Computed values

Calculations on ordered Si$_{0.5}$Ge$_{0.25}$Sn$_{0.25}$ in Fmm2, #42 with PBE0 yield a computed direct band gap of 1.438 eV.

With DFT (PBEsol), we obtain for PtS in P4$_{2}$/m, #84 a computed direct band gap of 0.357 eV. Experiment gives PtS (tetragonal, B17, P42/mmc) a band gap of 0.64 eV (polycrystal, thermal gap, p-type).

Calculations on Pb$_{2}$Cd$_{2}$SSe$_{3}$ in Pm, #6 with DD-RSH-CAM yield a computed direct band gap of 1.062 eV.

Calculations on In2Al2AsBi3 in P3m1 (on the lattice of In2Al2AsSb3) with LC-ωPBE yield a computed direct band gap of 4.051 eV.

With BEEF-vdW, we obtain for Zr4S3SeTe4 in P3m1 (on the lattice of Sn4S3SeTe4) (remark: doubtful: it relaxed to a cell whose proportions differ from the given one's by over 8%) a computed direct band gap of 0.378 eV.

With DFT (PBEsol), we obtain for K$_{2}$CaCdSb$_{2}$ in P-4m2, #115 (+2.4% strain along the [100] axis, no transverse cell relaxation) a computed direct band gap of 0.670 eV.

With MGGAC, we obtain for CsRbK$_{2}$I$_{4}$ in P2/m, #10 (at a pressure of 2 GPa) a computed direct band gap of 5.412 eV.

Calculations on Ca$_{2}$HgO$_{2}$Cl$_{2}$ in C2/m, #12 with GW (G₀W₀@PBE) yield a computed direct band gap of 5.625 eV.

Calculations on GeBi$_{4}$Te$_{7}$ in P-3m1, #164 with MS-PBEl yield a computed direct band gap of 0.569 eV. Measurements on it find a band gap of 0.21 eV (powder, temperature dependence of resistivity in the intrinsic region).

With HSE06 hybrid DFT, we obtain for ordered AlAs$_{0.5}$Sb$_{0.5}$ in I-42d, #122 (+2.4% equibiaxial strain in (001)) a computed direct band gap of 1.602 eV.

With N12, we obtain for SrPtO$_{3}$ in Cmcm, #63 a computed direct band gap of 1.098 eV.

With r2SCAN meta-GGA, we obtain for Cu$_{3}$VO$_{3}$Te in R3m, #160 a computed direct band gap of 1.770 eV.

With PBEsol+SOC, we obtain for K$_{2}$LiGaF$_{6}$ in Fm-3m, #225 a computed direct band gap of 6.405 eV.

With DD-r2SCANH, we obtain for Ca$_{2}$Cu$_{4}$Te$_{3}$Se in Cm, #8 (at a pressure of 1.5 GPa) a computed direct band gap of 1.733 eV.

Calculations on Cu$_{2}$ZnPbSe$_{4}$ in I-4, #82 (at a pressure of 2 GPa) with HISS (remark: doubtful) yield a computed direct band gap of 0.586 eV.

With GW (G₀W₀@HSE06), we obtain for ZrNiGe half-Heusler (+3% equibiaxial strain in (001)) a computed direct band gap of 1.810 eV.

With SCAN, we obtain for Ga5P4Sb in R3m (at 3 GPa) (remark: doubtful: the gap is so narrow that the bands may be crossed or inverted) a computed direct band gap of 0.108 eV.

With B1WC, we obtain for Rb$_{4}$ZnSb$_{2}$ in R-3m, #166 a computed direct band gap of 1.669 eV.

With HISS, we obtain for InGaSe2I2 in Cm (-0.75% biaxial strain in the (010) plane) a computed direct band gap of 2.396 eV.

With HSE06 hybrid DFT, we obtain for AgCd$_{2}$AlTe$_{4}$ in I-42m, #121 (+1.5% equibiaxial strain in (001)) a computed direct band gap of 1.702 eV, a strain energy of 1.983 meV atom⁻¹ and an average in-plane normal stress (+ tensile, − compressive) of 0.632 GPa.

Calculations on Ba$_{2}$TeH$_{2}$ in P-3m1, #164 (at a pressure of 8 GPa) with DFT-LDA yield a computed direct band gap of 1.431 eV.

With HSE06 hybrid DFT, we obtain for HfSi2C3 in Imm2 a computed direct band gap of 1.224 eV and a hole conductivity effective mass (directional harmonic mean) of 0.906 mₑ.

With HSE03+SOC, we obtain for Pb$_{3}$Hg$_{2}$S$_{3}$Te$_{2}$ in R3m, #160 (remark: doubtful: the gap is so narrow that the bands may be crossed or inverted) a computed direct band gap of 0.570 eV.

Calculations on KHg$_{2}$AlS$_{4}$ in I222, #23 with mBEEF yield a computed direct band gap of 2.505 eV.

With vdW-DF, we obtain for HgP$_{2}$ in P6$_{3}$/mmc, #194 a computed direct band gap of 0.780 eV.

Calculations on Na$_{2}$PbI$_{4}$ in Cmmm, #65 (under biaxial strain of +2.4% in the (001) plane, other dimensions fixed) with r2SCAN meta-GGA yield a computed direct band gap of 3.478 eV.

Calculations on Be2Zn3Se4Te in R3m with PBEsol+U yield a computed direct band gap of 1.764 eV.

With HSE06 hybrid DFT, we obtain for In$_{2}$CdF$_{4}$ in I4/mmm, #139 a computed direct band gap of 2.172 eV.

With optB88-vdW, we obtain for Sc$_{2}$SSe$_{2}$ in C2/m, #12 a computed direct band gap of 1.429 eV.

Calculations on ScAl3C3 in P63/mmc with GW (G₀W₀@HSE06) yield a computed direct band gap of 2.557 eV.

Calculations on In$_{3}$AlP$_{2}$As$_{2}$ in P3m1, #156 with RS-DDH+SOC yield a computed direct band gap of 0.920 eV.

Calculations on InGa3PSb3 in P3m1 (-1% uniaxial strain along [0001]) with HSE12+SOC yield a computed direct band gap of 0.275 eV, a strain energy of 1.051 meV atom⁻¹ and a uniaxial stress (tension positive) of -1.207 GPa.